## cubic MnFe2Si (space group Fm-3m)
HSEsol results
remark: in its own antiferromagnetic order
total magnetic moment per atom: 0.0 μB per atom
expt.: saturation moment per atom 0.525 μB (magnetization)

## triclinic MnCu6La4S10 (space group P-1)
vdW-DF3-opt2 results
total magnetic moment per atom: 0.2 μB per atom

## rock-salt AgCl (space group Fm-3m)
r2SCAN results
atomic volume: 21 A^3/atom
expt.: volume 21.33 Å³/atom (diffraction)

## rock-salt ZrN (space group Fm-3m)
RPBE results
bulk modulus K: 238 GPa
expt.: bulk modulus 248 GPa

## chalcopyrite GaCuSe2
PET-OMat, Reuss's bound at 300 K, on a structure that the potential relaxed and DFT didn't results
bulk modulus K: 57 GPa
expt.: bulk modulus 71 GPa (chalcopyrite)

## hexagonal La2O3 (space group P-3m1)
LAK results
ΔH_f: -3.7 eV/atom
expt.: formation enthalpy -428.7 kcal/mol (hexagonal, 298.15 K)

## tetragonal TlS (space group I4/mcm), on the r2SCAN+rVV10 structure
LAK results
computed VBM–CBM gap: 0.9 eV
expt.: band gap 0.9 eV

## AlB2-type NbB2
r2SCAN+rVV10 results
ΔH_f: -0.8 eV/atom
expt.: formation enthalpy -59 kcal/mol, or -0.853 eV/atom (298 K)

## LiClO4 (space group Pnma)
r2SCAN0 results
unit cell dimension a: 8.595 Å
length of lattice vector b: 6.734 Å
c-axis lattice parameter: 4.800 Å
expt.: a = 8.645, b = 6.851, c = 4.825 Å (173 K, diffraction, on the paper's own axes)

## monoclinic Ta2Rb3AsS11 (space group Cc)
PBE+D3 results
unit cell dimension a: 14.454 Å
length of lattice vector b: 12.804 Å
c-axis lattice parameter: 9.526 Å
angle between the a and c axes: 98.98 degrees

## monoclinic PbAg7P3S12 (space group P21/c)
LAK results
remark: it relaxed far from the starting structure
ΔH_f: -0.4 eV/atom

## sylvanite (AuAgTe4)
vdW-DF3-opt2 results
unit cell dimension a: 8.928 Å
length of lattice vector b: 4.429 Å
c-axis lattice parameter: 10.220 Å
angle between the a and c axes: 124.37 degrees
expt.: b = 4.478 Å (X-ray structure refinement, on the paper's own axes)